We ran PBEsol on tetragonal Ta₂Co [I4/mcm, No. 140] and found that its volume is 15.1 Å³/atom. Experiment gives it a volume of 15.49 Å³/atom (diffraction).